Task: estimate the DFT (PBEsol) result for CuAu-I-type Ga₂SbAs ((100) in-plane biaxial strain of +2.25%).
Answer: lowest optical phonon at the zone centre (negative if imaginary) 62.18 cm⁻¹

Q: What does DFT (PBEsol) give for HgZn5Te6 [Cm] (-3% biaxial strain in the (100) plane)?
A: The calculated smallest direct gap is 0.810 eV.

Experimentally, unstrained MgSiO3 (Pbca) has a volume of 10.41 Å³/atom (diffraction).
Task: estimate the rigid-ion Morse (force field) result for high-temperature clinoenstatite (MgSiO3) [C2/c] (+1.5% biaxial strain in the (001) plane).
Answer: volume 11 Å³/atom

Task: estimate the r2SCAN meta-GGA result for tetragonal Pb₂ZrNbO₆ [P4/mmm] (relaxed from P4/mmm).
Answer: density of states within about 0.2 eV of the Fermi level 0.366 states/eV per atom

Task: estimate the DFT (PBEsol) result for Pb2Hg6SeSTe6 [R3m].
Answer: volume 33 Å³/atom

Task: estimate the r2SCAN meta-GGA result for Ta5NbC3 [Cm] (-1% biaxial strain in the (100) plane).
Answer: lattice constant a 16.30 Å, lattice constant b 3.084 Å, lattice constant c 4.897 Å, density 13.94 g/cm³, mean distance to the nearest neighbour 2.178 Å and shortest distance from C to its first shell of neighbours 2.172 Å

Measurements on BN (hexagonal (h-BN), P63/mmc) find a smallest direct gap of 6.45 eV (film, doped, 300 K, photocurrent excitation spectroscopy).
Task: estimate the LDA (VWN) result for hexagonal BN ((0001) in-plane biaxial strain of -2%).
Answer: calculated smallest direct gap 3.549 eV

Task: estimate the DFT (PBE) result for TaNb [P4/nmm] (-3% biaxial strain in the (001) plane, other dimensions held).
Answer: mean distance to the nearest neighbour 2.809 Å, shortest distance from Ta to its first shell of neighbours 2.812 Å and longest distance from Ta to its first shell of neighbours 2.822 Å

Task: estimate the DFT (PBE) result for monoclinic In₃GaP₄ [Cm] ((001) in-plane biaxial strain of -1.5%).
Answer: lattice constant a 15.09 Å, lattice constant b 4.062 Å, lattice constant c 7.180 Å, density 4.553 g/cm³, mean distance to the nearest neighbour 2.470 Å and shortest distance from P to its first shell of neighbours 2.404 Å

Task: estimate the DFT (PBE) result for rhombohedral ScInGa₂O₆ [R3] ((0001)-plane biaxial strain: +1.5%, cell clamped out of plane).
Answer: mean electron mass 0.28 m_e

Q: What does DFT (PBE) give for tetragonal La₂FeAlO₆ [I4/m] ((110) in-plane biaxial strain of +1.5%)?
A: The lattice constant c is 7.874 Å.

Q: What does r²SCAN+D3(BJ) give for In3AlN4 [R3m]?
A: The calculated band gap is 0.5 eV.

Q: What does PET-OMat-S (machine-learned potential) give for cubic Rb₂AgInBr₆ [Fm3̄m] ((001) in-plane biaxial strain of +2.4%)?
A: The energy relative to the unstrained cell is 3.421 meV/atom and the mean in-plane stress, positive in tension is 0.576 GPa.

Task: estimate the SevenNet-l3i5+D3(BJ) (machine-learned potential) result for trigonal HgCdS₂ [P3m1].
Answer: energy of formation -0.4 eV/atom

Q: What does HSE06 hybrid DFT give for orthorhombic GaB₃N₂As₂ [Pmm2] (at a pressure of 4 GPa)?
A: The calculated band gap is 0.7 eV.

Task: estimate the DFT (PBE) result for a sheet of Ga₂SeS (remark: doubtful).
Answer: ionization energy 6.1 eV

Task: estimate the revPBE result for orthorhombic RbC₈ [Fddd] (ε_[010] = +1.2%, uniaxial) (remark: doubtful).
Answer: density of states within about 0.4 eV of the Fermi level 0.182 states/eV per atom

Task: estimate the MS2 result for FeB-type TiSi [Pnma] (at a pressure of 20 GPa).
Answer: density of states within about 0.2 eV of the Fermi level 0.235 states/eV per atom

Task: estimate the PW91 result for SiGe [Cm] (remark: doubtful: it includes the strain energy of another functional's geometry).
Answer: energy of formation 0.0 eV/atom

Q: What does PBE+U give for orthorhombic Pb₂HfTiO₆ [Pmm2] (remark: doubtful)?
A: The hole mass (harmonic mean over directions) is 0.560 m_e.

Q: What does HSE06@PBE give for GeSiO4 [C2]?
A: The calculated band gap is 6.3 eV.

Q: What does PET-OMat-S (machine-learned potential) give for Mn2SeTe [P-6m2] (+1.6% biaxial strain in the (0001) plane)?
A: The volume is 22 Å³/atom.

Task: estimate the PBE+D3(BJ) result for trigonal SnPt₂Se₆ [P3̄m1] (fixed SnPt₂S₆ cell).
Answer: density of states within about 0.2 eV of the Fermi level 0.259 states/eV per atom

As measured, GdB6 (Pm-3m) has a density of 5.32 g/cm³ (cubic) and a = 4.107 Å.
Task: estimate the DFT (PBEsol) result for cubic GdB₆ [Pm3̄m].
Answer: density 5.394 g/cm³, mean distance to the nearest neighbour 1.824 Å, lattice constant a 4.089 Å and mean distance from the Gd site to its 24 nearest neighbours 3.004 Å